* Al$_{3}$BC$_{3}$ in P6$_{3}$/mmc: PBE shear elastic modulus 56 GPa, E 150 GPa; vs observed: Al3BC3 (phase not stated): shear modulus = 64 GPa (ceramic), Young's modulus = 163 GPa (ceramic)
* CsCoPdF$_{5}$ in Imma: r2SCAN+rVV10 heat of formation -2.21 eV per atom
* Mg$_{2}$ZnWO$_{6}$ in R3: r²SCAN crystallographic density D$_{x}$ 6.22 g cm⁻³, E$_{compound}$ − E$_{competing}$ phases 48 meV/atom, cohesion energy 5.46 eV per atom
* ZnMnSe$_{2}$ in Pmc2$_{1}$: r2SCAN+rVV10 magnetic moment per atom 0.00 μB per atom
* CsBiTe$_{2}$ in P6$_{3}$/mmc: r2SCAN+rVV10 incompressibility 29 GPa
* KMnO4 in I41/a, tetragonal: r2SCAN+rVV10 heat of formation -1.59 eV per atom; vs observed: KMnO4 (Pnma): formation enthalpy = -813.4 kJ/mol (298 K)
* BaMgO$_{2}$ in P4/mmm: r2SCAN+U average volume per atom 16.0 Å3/atom
* Ba$_{2}$MnTcO$_{6}$ in R3m: r2SCAN+U crystallographic density D$_{x}$ 6.53 g cm⁻³, E$_{compound}$ − E$_{competing}$ phases -3 meV/atom
* V5Si3 in P63/mcm: r²SCAN crystallographic density D$_{x}$ 5.36 g cm⁻³, E$_{compound}$ − E$_{competing}$ phases 45 meV/atom, cohesion energy 5.25 eV per atom; vs observed: density = 5.27 g/cm³ (hexagonal, Mn5Si3 type, phase marked (C) in the table)
* CeNi$_{4}$Hg in F$\bar{4}$3m: PBE magnetic moment per atom 0.00 μB per atom
* GdFeSi in P4/nmm, wavelength: 633, thickness: 10: r²SCAN C* 4, solar absorptance α$_{s}$ (flat surface) 50 %, light transmittance τ$_{v}$ for a 10-nm-thick layer 31 %, photon-energy span of the hyperbolic band 0.00 eV
* Mg2PCl in R-3m: HSE06 calculated bandgap energy 1.99 eV
* CeRhAs in Pnma: r²SCAN heat of formation -1.25 eV per atom
* TlUO3 in Pm-3m: HSE06 site magnetic moment (max.) 0.90 Bohr magnetons, saturation magnetization 0.00 T, min(E$_{non}$-FM) − E$_{FM}$ -7 meV per magnetic atom
* Sr2Bi5O8Cl3 in P4mm: r2SCAN+rVV10 calculated minimum direct band gap 1.96 eV
* SrBe(CN2)2 in Pbcn: r²SCAN average volume per atom 13.0 Å3/atom
* Li11Be2N5 in R3m: HSE06 calculated minimum direct band gap 2.65 eV
* Ba2S3 in I41md: r²SCAN crystallographic density D$_{x}$ 4.22 g cm⁻³, E$_{compound}$ − E$_{competing}$ phases 49 meV/atom, cohesion energy 4.51 eV per atom; vs observed: density = 4.13 g/cm³ (single crystal, X-ray density, X-ray diffraction)
* Ta$_{7}$WBTe in Cmcm: r2SCAN+rVV10 crystallographic density D$_{x}$ 15.24 g cm⁻³, E$_{compound}$ − E$_{competing}$ phases 39 meV/atom, cohesion energy 7.81 eV per atom, Fermi-level density of states 0.65 per eV per atom
* Li$_{4}$Cu$_{2}$S$_{3}$ in Cmcm: HSE06 calculated minimum direct band gap 3.10 eV
* molybdenum(II) chloride (MoCl$_{2}$) in P$\bar{1}$: r2SCAN+U+rVV10 calculated minimum direct band gap 2.20 eV
* ThAsS in P4/nmm: r²SCAN crystallographic density D$_{x}$ 8.31 g cm⁻³, cohesion energy 5.68 eV per atom, Fermi-level density of states 0.342 per eV per atom
* K$_{2}$Mn$_{2}$OS$_{2}$ in I4/mmm: r2SCAN+rVV10 magnetic moment per atom 0.00 μB per atom
* europium diselenide (EuSe$_{2}$) in Fddd: r2SCAN+rVV10 site magnetic moment (max.) 6.65 Bohr magnetons, saturation magnetization 0.97 T, modulus of the electron spin polarization P(E$_{F}$) 91 %, min(E$_{non}$-FM) − E$_{FM}$ 9 meV per magnetic atom; vs observed: EuSe2 (tetragonal, I4/mcm): saturation moment per atom = 2.333 μB (single crystal, in a saturating field, 2 K, isothermal magnetisation)